First-principles data

crystal & space group & case & method & remark & highest zone-center phonon frequency [cm-1] & measured \\
\hline
HfZrNi4B4 & Cmmm & - & r²SCAN & without LO-TO splitting & 691 & - \\
platinum digermanide (PtGe$_2$) & Pnnm, #58 & +2% biaxial strain in the (001) plane & PBEsol & without LO-TO splitting & 242 & - \\
VPd$_7$ & I4/mmm, #139 & -1% uniaxial strain along [110] & HSE06 & without LO-TO splitting & 239 & - \\
In$_2$AlNAs$_2$ & I$\bar{4}$m2, #119 & - & PBEsol & without LO-TO splitting & 420 & - \\
MgTiN2 & Pmmn & - & PET-OMAD-S (machine-learned potential) & without LO-TO splitting & 864 & - \\
Ta$_4$NiIr$_7$ & C2/m, #12 & +2% biaxial strain in the (001) plane, other dimensions held & r²SCAN & without LO-TO splitting & 188 & - \\
SnPbTi$_2$O$_6$ & P4mm, #99 & - & PBEsol & without LO-TO splitting & 877 & - \\
Hg$_2$Mg$_2$Se$_3$Te & P$\bar{4}$m2, #115 & - & PET-OMat-S (machine-learned potential) & without LO-TO splitting & 283 & - \\
RbTlCuAuI$_4$ & C2, #5 & +0.5% uniaxial strain along [100] & HSE12s & without LO-TO splitting & 238 & - \\
TaAlPt3 & Cmcm & on the lattice of TaAlRu3 & PBEsol & without LO-TO splitting & 346 & - \\
gamma titanium aluminide & - & -3% uniaxial strain along [001] & optB88-vdW & without LO-TO splitting & 310 & - \\
KIF$_2$ & P6$_3$/mmc, #194 & +3% biaxial strain in the (10-10) plane, other dimensions held & HSE06 & without LO-TO splitting & 464 & - \\
Al$_4$AsSe$_3$ & I4/mmm, #139 & on the lattice of Al4AsS3 & SevenNet-0 (machine-learned potential) & without LO-TO splitting & 306 & - \\
Rb$_2$CdF$_2$Cl$_2$ & I4/mmm, #139 & - & AM05 & without LO-TO splitting & 327 & - \\
Ta$_3$Pd$_2$ & I4/mmm, #139 & -1% biaxial strain in the (001) plane & PBEsol & without LO-TO splitting & 191 & - \\
BCl & P4$_2$/nmc, #137 & at 0.5 GPa & r2SCAN+D3(BJ) & without LO-TO splitting & 1380 & BCl (P42/nmc) at ambient pressure: highest zone-centre phonon = 1302 cm⁻¹ (Raman and infrared spectroscopy) \\
Mg$_2$Zn$_3$SSe$_4$ & R3m, #160 & - & HSE06 & without LO-TO splitting & 337 & - \\
Zr$_4$RuCu & Cmmm, #65 & -0.5% biaxial strain in the (100) plane & PBEsol & without LO-TO splitting & 230 & - \\
CaSc2SnO6 & R3 & - & r²SCAN & without LO-TO splitting & 659 & - \\
Ag$_4$Al$_3$ & Immm, #71 & +2% biaxial strain in the (001) plane, other dimensions held & PBEsol & without LO-TO splitting & 274 & - \\
MnFe$_2$Al$_3$ & P4/mmm, #123 & at 12 GPa & PBEsol & without LO-TO splitting & 392 & - \\
LiZnAsO$_4$ & I$\bar{4}$, #82 & on the lattice of LiZnPO4 & AM05 & without LO-TO splitting & 776 & - \\
InGa$_4$P$_2$Sb$_3$ & R3m, #160 & at 1 GPa & r²SCAN & without LO-TO splitting & 360 & - \\
HfPt3B & Pm-3m & on the lattice of HfRh3B & AM05 & without LO-TO splitting & 660 & - \\